When Zr2TiS6 (C2/m) is calculated with rVV10, the harmonic average of the effective mass of holes over crystal directions is 0.647 m0, the Hill shear modulus is 24.81 GPa, the isotropic Young's modulus in the Voigt–Reuss–Hill (VRH) scheme is 61.69 GPa and the νH is 0.243.
We ran r²SCAN+SOC on a neutral niobium vacancy in K2NbRuO6 (Fm-3m, cubic) (supercell size: 40 atoms) (remark: doubtful) and found that its DOS within ~0.4 eV of EF is 0.273 states/eV per atom.
When a vanadium-on-titanium substitution in Ti2Ru (I4/mmm, tetragonal) (1 in every 18 substituted) is calculated with PBEsol, the DOS within ~0.4 eV of EF is 0.930 states/eV per atom.
When neutral interstitial lithium in Pb5CdS3Se3 (Pmm2, orthorhombic) (supercell size: 24 atoms, reference: pure elements) is calculated with r2SCAN, the E_form is -0.1 eV.
We ran HISS on the (11-20) face of KTaO3 (R-3, rhombohedral) (10.9 Å slab) and found that its computed minimum direct band gap is 6.805 eV. When bulk KTaO3 (Pm-3m) is measured, the smallest direct gap is 4.15 eV (295 K, spectroscopic ellipsometry).
We ran HISS on the (001) surface of YCuS2 (P212121) (18.5 Å film) and found that its computed bandgap is 2.5 eV.
When Se substituting for S (site 1 of 4) in WSnS2Te2 (P1) (1 in 8) is calculated with optPBE-vdW, the DOS within ~0.4 eV of EF is 0.410 states/eV per atom.
We ran r²SCAN+SOC on the (010) face of La2GaAl5 (Amm2, orthorhombic) (9.9 Å slab) and found that its work function φ is 3.5 eV.
We ran MEAM (force field) on the (110) face of Fe4Pt5 (I4/mmm, tetragonal) (5.7 Å slab) and found that its surface energy per unit area is 2.5 J/m^2.
We ran GAM on CaAg2Ga2 (P4/nmm, tetragonal) and found that its DOS within ~0.2 eV of EF is 0.444 states/eV per atom.
When InGa7P6As2 (Cm, monoclinic) is calculated with GFN1-xTB (tight binding), the bulk modulus is 68 GPa.
When a strontium-on-calcium substitution in CaTaAs2 (R-3m, rhombohedral) (1 in every 7 substituted) is calculated with HSE06, the substitutional energy is 0.2 eV.
When the (100) face of BaTiRhP2 (I-4m2, tetragonal) (7.9 Å slab) is calculated with HSE06 (remark: doubtful: it includes the strain energy of another functional's geometry), the surface energy per unit area is 1.3 J/m^2.
We ran LDA on a neutral cobalt vacancy (6-fold site) in Co5NiS8 (I-4m2, tetragonal) (supercell size: 28 atoms) and found that its DOS within ~0.4 eV of EF is 0.625 states/eV per atom.
We ran PBEsol on a neutral germanium vacancy (site 3 of 3) in La2Ir3RhGe4 (P-4m2, tetragonal) (supercell size: 30 atoms) and found that its DOS within ~0.4 eV of EF is 0.567 states/eV per atom.
We ran PBEsol on Mg2Rh6C (Fm-3m, cubic) and found that its lowest zone-center optical phonon frequency (negative if imaginary) is 106.7 cm^-1.
When V5InBC (Imm2, orthorhombic) is calculated with PBEsol, the bulk modulus is 199 GPa.
When a neutral hydrogen vacancy (10-fold site) in La2PoH4 (R-3m, rhombohedral) (supercell size: 49 atoms) is calculated with r2SCAN, the total spin magnetic moment of the cell is 1 μ_B and the maximum atom-resolved spin moment is 0.058 μ_B.
We ran PET-OMat-S (machine-learned potential) on a neutral N interstitial in Yb4As3 (I-43d) (28-atom cell, As-rich) and found that its E_form is -0.6 eV.
We ran PBEsol on a neutral nitrogen vacancy (site 2 of 4) in Sc5In3N8 (P2/m, monoclinic) (supercell size: 32 atoms) and found that its computed largest spacing between adjacent energy levels near the Fermi level is 0.548 eV and its computed HOMO-LUMO gap is 0.000 eV.
We ran PBEsol on a neutral actinium vacancy in a sheet of AcFBrI (supercell size: 36 atoms, reference: pure elements) and found that its E_form is 9.9 eV.
We ran LAK on a neutral zirconium vacancy in Zr4As3 (I-43d, cubic) (zirconium-rich, 28 atoms/cell) (remark: doubtful: it includes the strain energy of another functional's geometry) and found that its E_form is 1.1 eV.
We ran PBEsol on the (010) face of Fe2Pt2Pd5 (C2/m, monoclinic) (7.6 Å slab) and found that its surface energy per unit area is 2.1 J/m^2.
We ran rev-vdW-DF2 on Au substituting for Zn (next to 4 Ca and 4 Sr) in SrCa3Zn2 (P4mm) (1 in 8) and found that its DOS within ~0.4 eV of EF is 0.857 states/eV per atom.